r²SCAN+rVV10 run on MoO3-II [P21/m] finished: cell parameter a = 3.902 Å, unit-cell edge length b = 3.687 Å, length of lattice vector c = 7.038 Å, theoretical density = 4.858 g/cc, mean nearest-neighbour (NN) spacing = 1.760 Å, angle β between the conventional lattice vectors a and c = 103.6 degrees; vs measured: a = 3.954, b = 3.687, c = 7.095 Å (on the paper's own axes); MoO3 (molybdite, Pnma): density = 4.71 g/cm³ (299 K, X-ray density)
r²SCAN run on NiGe2 [Cmce] finished: cell parameter a = 10.83 Å, unit-cell edge length b = 5.736 Å, length of lattice vector c = 5.724 Å, theoretical density = 7.617 g/cc, mean nearest-neighbour (NN) spacing = 2.483 Å, minimum distance from Ge to its nearest neighbors = 2.479 Å; vs measured: a = 10.83, b = 5.763, c = 5.762 Å (on the paper's own axes)
r²SCAN run on ordered LaIr2Ge0.5Si1.5 [No. 115], (001) biaxial strain, ε = -1.2% finished: cell parameter a = 4.178 Å, length of lattice vector c = 10.12 Å, theoretical density = 11.32 g/cc, mean nearest-neighbour (NN) spacing = 2.596 Å, minimum distance from Si to its nearest neighbors = 2.444 Å, longest Si bond length in the first coordination shell = 2.482 Å
r²SCAN run on ordered Sc4.5Al1.5N [No. 164], at p = 16 GPa finished: cell parameter a = 5.985 Å, length of lattice vector c = 7.337 Å, theoretical density = 3.747 g/cc, mean nearest-neighbour (NN) spacing = 2.300 Å, minimum distance from Al to its nearest neighbors = 2.986 Å, longest Al bond length in the first coordination shell = 3.001 Å
r²SCAN run on palmierite-type Ba3Nb2O8, (0001) biaxial strain, ε = +1% finished: cell parameter a = 6.120 Å, length of lattice vector c = 21.21 Å, theoretical density = 5.255 g/cc, mean nearest-neighbour (NN) spacing = 2.029 Å, minimum distance from Ba to its nearest neighbors = 2.560 Å, longest Ba bond length in the first coordination shell = 2.786 Å; vs measured: unstrained Ba3Nb2O8 (R-3m): a = 6.048, c = 21.289 Å (diffraction)
r²SCAN run on InSc2Se [No. 166], -1.5% [11-20] uniaxial strain finished: cell parameter a = 3.689 Å, length of lattice vector c = 22.98 Å, theoretical density = 5.269 g/cc, mean nearest-neighbour (NN) spacing = 2.775 Å, minimum distance from In to its nearest neighbors = 3.032 Å, longest In bond length in the first coordination shell = 3.035 Å
HSE06+D3 run on C18H15NO2 [No. 4], at p = 1.5 GPa finished: cell parameter a = 10.15 Å, unit-cell edge length b = 5.848 Å, length of lattice vector c = 10.33 Å, theoretical density = 1.505 g/cc, mean nearest-neighbour (NN) spacing = 1.163 Å, minimum distance from O to its nearest neighbors = 1.225 Å; vs measured: C18H15NO2 (P21): a = 10.494, b = 6.123, c = 10.705 Å (single crystal, 193 K, single-crystal XRD, on the paper's own axes)
r²SCAN+D3(BJ) run on ordered Ga0.5Al0.5Te [No. 187] finished: cell parameter a = 4.075 Å, length of lattice vector c = 17.12 Å, theoretical density = 4.746 g/cc, mean nearest-neighbour (NN) spacing = 2.579 Å
r²SCAN run on GaN2NiZr4 [No. 187], (0001) biaxial strain, ε = -1.5% finished: cell parameter a = 3.213 Å, length of lattice vector c = 13.63 Å, theoretical density = 7.101 g/cc, mean nearest-neighbour (NN) spacing = 2.401 Å, minimum distance from Ni to its nearest neighbors = 2.699 Å, longest Ni bond length in the first coordination shell = 2.699 Å
r²SCAN run on Cr5Nb6Ni [No. 71] finished: cell parameter a = 4.369 Å, unit-cell edge length b = 6.164 Å, length of lattice vector c = 13.04 Å, theoretical density = 8.285 g/cc, mean nearest-neighbour (NN) spacing = 2.655 Å, minimum distance from Ni to its nearest neighbors = 2.692 Å
HSE06+D3 run on ordered GaTe0.5Se0.25S0.25 [No. 6], +1% [010] uniaxial strain finished: cell parameter a = 6.674 Å, unit-cell edge length b = 3.939 Å, length of lattice vector c = 8.545 Å, theoretical density = 4.881 g/cc, mean nearest-neighbour (NN) spacing = 2.464 Å, minimum distance from S to its nearest neighbors = 2.341 Å
r²SCAN run on InAlPSb [P3m1] finished: cell parameter a = 4.217 Å, length of lattice vector c = 7.077 Å, theoretical density = 4.487 g/cc, mean nearest-neighbour (NN) spacing = 2.564 Å